crystal  space group  system  functional  result  experimental value
FeB-type SiTi(210) slab  Pnma, No. 62  -  r2SCAN  surface energy 1.59 J/m^2  -
ScMg2Zn  I4/mmm  -  r2SCAN  formation enthalpy -0.20 eV atom⁻¹  -
MgAu2SnS4  P2  -  r2SCAN  formation enthalpy -0.54 eV atom⁻¹  -
LiO8Ta3  C2/c, No. 15  -  r2SCAN  bulk modulus 120 GPa  -
Al3InN4  Cm, No. 8  -  r2SCAN  formation enthalpy -1.17 eV atom⁻¹  -
Y4AuAl12  Im-3m  (100) surface  r2SCAN  surface energy 1.28 J/m^2  -
Sb2SnTi5  I4/mcm, No. 140  -  r2SCAN  atomic volume 18.7 A^3/atom  -
Cl3LiSr  Pnma, No. 62  -  r2SCAN  atomic volume 22.7 A^3/atom  -
half-Heusler BiPdY  -  -  r2SCAN  calculated bandgap energy 0.18 eV  band gap = 0.1 eV (4.6 K, scanning tunnelling spectroscopy)
C14H12N4S2F2  P-1, No. 2  -  HSE06+D3  calculated bandgap energy 3.90 eV  -
HgMgTe2  I-42d, No. 122  -  r2SCAN  modulus of elasticity in shear 14 GPa; Young's modulus 36 GPa  -
AlK2NaO3  C2/m, No. 12  -  r2SCAN  formation enthalpy -2.17 eV atom⁻¹  -
C14 TiZn2(11-23) slab  -  -  PBEsol  surface energy 1.92 J/m^2  -
TmNiSn  Pnma  (101) surface, no spin  r2SCAN  surface energy 1.21 J/m^2  -
Cd2Mg2SeTe3  Cm, No. 8  -  r2SCAN+rVV10  atomic volume 32.1 A^3/atom  -
FeSi3Th  I4mm, No. 107  -  r2SCAN  ρ 7.48 g cm⁻³; formation energy ΔE_cp relative to the most competing phases 0 meV/atom; cohesive energy of the solid 5.44 eV atom⁻¹; density of states at the Fermi level 0.37 per eV per atom  -